Crystal  Symmetry  System  observed  Functional  Remark  Result
MoTe$_2$  -  isolated sheet  -  SevenNet-l3i5 (machine-learned potential)  -  mean in-plane Young's modulus of the sheet 42.21 N/m
Ti$_2$LaKO$_6$  P4/mmm  +1.5% biaxial strain in the (100) plane  -  PET-OMat-S (machine-learned potential)  -  energy relative to the unstrained cell 5.647 meV/atom; mean in-plane stress, positive in tension 4.799 GPa
h-BN  P63/mmc  +1% uniaxial strain along [1-100]  BN (hexagonal (h-BN), P63/mmc): smallest direct gap 6.45 eV (film, doped, 300 K, photocurrent excitation spectroscopy)  GW (G0W0@PBE)  -  calculated smallest direct gap 5.061 eV
Ti4SSe6Te  Pm  -  -  PBE+D3(BJ)  -  density of states within about 0.4 eV of the Fermi level 0.497 states/eV per atom
TiAl  P-6m2  -  -  MEAM (force field)  without LO-TO splitting  top optical phonon 434 cm⁻¹
ScBCO  -  isolated sheet, on the lattice of InBCO  -  PET-OMat-S (machine-learned potential)  -  lowest optical phonon at the zone centre (negative if imaginary) -284.1 cm⁻¹
GeSi$_{13}$  R3  -  -  GFN1-xTB (tight binding)  -  elastic constant C13 44.89 GPa; elastic constant C33 157.4 GPa; elastic constant C44 41.24 GPa; Poisson's ratio (Hill average) 0.266; Vickers hardness (empirical estimate) 6.915 GPa; longitudinal speed of sound in a polycrystal 7.829 km/s
spinel Rh$_2$MnO$_4$  -  +1.2% biaxial strain in the (001) plane  -  PBEsol  -  net moment 0.00 μB per atom